DFT results

According to r2SCAN meta-GGA, Zn2(PO4)(OH) (space group P-1) has a Zn-projected ⟨ωph⟩ of 175 cm-1, a H-projected ⟨ωph⟩ of 1699 cm-1, a P-projected ⟨ωph⟩ of 640 cm-1 and an O-projected ⟨ωph⟩ of 504 cm-1.
Experimentally, RuSb2 (Pnnm) has a Debye temperature of 359 K (single crystal, calorimetric, specific heat). According to r2SCAN meta-GGA, marcasite-type RuSb2 has a phonon band center of 163 cm-1, a θD (from mean phonon frequency) of 313 K, a largest frequency gap in the phonon band structure of 0 cm-1, a zero-point energy (ZPE) of 30.3 meV/atom and a cV(298 K) of 0.205 kJ/(kg K).
At the r2SCAN+U level, Ba4Fe2WMoO12 (space group C2) shows a Ba-projected ⟨ωph⟩ of 106 cm-1, a Fe-projected ⟨ωph⟩ of 197 cm-1, a W-projected ⟨ωph⟩ of 195 cm-1, a Mo-projected ⟨ωph⟩ of 269 cm-1 and an O-projected ⟨ωph⟩ of 395 cm-1.
At the r2SCAN meta-GGA level, B3 BeTe shows a Be-projected ⟨ωph⟩ of 439 cm-1 and a Te-projected ⟨ωph⟩ of 121 cm-1.